First-principles data

When a (021)-oriented surface of K4P3 (potassium phosphide) (Cmcm, orthorhombic) is calculated with r2SCAN (remark: may be polar), the surface energy is 0.34 J/m2. We ran r2SCAN+rVV10 on the (010) surface of InNbTeO5(TeO3) (Pca21) and found that its surface energy is 1.06 J/m2. We ran PBEsol on Sr2Cd6Sn3 intermetallic (P-62m, hexagonal) and found that its mean surface energy of the equilibrium shape is 0.613 J/m², its share of the equilibrium shape on its main form of face is 56 %, its flatness of the equilibrium shape is 1, its elongation of the equilibrium shape is 1.12, its sphericity of the equilibrium shape is 0.94 and its formation energy of a 5 nm particle is -0.188 eV per atom. We ran r2SCAN on Cs2MgTe2 (cesium magnesium telluride) (Ibam, orthorhombic) and found that its shear modulus is 6 GPa and its Young's modulus is 15 GPa. We ran HSE06+D3 on BaCdAsH (P4/nmm, tetragonal) and found that its volume is 21.6 Å³/atom. We ran r2SCAN on a (103)-oriented surface of Ti2Cu intermetallic (I4/mmm, tetragonal) and found that its work function is 4.24 eV. When La3GaO6 (lanthanum gallium oxide) (Cmc21, orthorhombic) is calculated with HSE06, the calculated least direct gap is 5.61 eV and the calculated band gap with spin-orbit coupling is 5.46 eV. When HeLu2Hf2O7 (Fd-3m, cubic) is calculated with r2SCAN, the electronic permittivity by r2SCAN is 4.22. When CaLa2TiO6 (P21/c) is calculated with HSE06, the volume is 13.5 Å³/atom. When a (001)-oriented surface of ZrNbSe4 (zirconium niobium selenide) (P2/m, monoclinic) is calculated with r2SCAN+rVV10, the surface energy is 0.18 J/m2. Measurements on VP (P63/mmc) find a volume of 13.62 Å³/atom (diffraction). We ran r2SCAN+rVV10 on NiAs-type vanadium phosphide (spin polarization neglected) and found that its volume is 13.2 Å³/atom. We ran r2SCAN on a Sm3SiS6Cl(100) slab (P21, monoclinic) (remark: 4f levels left out) and found that its ionization potential is 5.48 eV. When FeCo4Ga3 intermetallic (P4/mmm, tetragonal) is calculated with r2SCAN, the bulk modulus is 187 GPa. We ran RPBE on the (0001) surface of La5Sb3 (P63/mcm) and found that its adsorption energy of H by RPBE is -1.06 eV, its adsorption energy of OH by RPBE is -2.30 eV and its adsorption energy of H less that of OH by RPBE is 1.24 eV. We ran an optimally tuned hybrid (PBE-based, with a spin-orbit correction) on Sr2CdP2 (Cmc21) and found that its calculated excess of the least direct gap over the band gap, by the optimally tuned hybrid is 0.00 eV. When the (105) surface of Mg2Au3 (I4/mmm) is calculated with r2SCAN, the work function is 4.27 eV.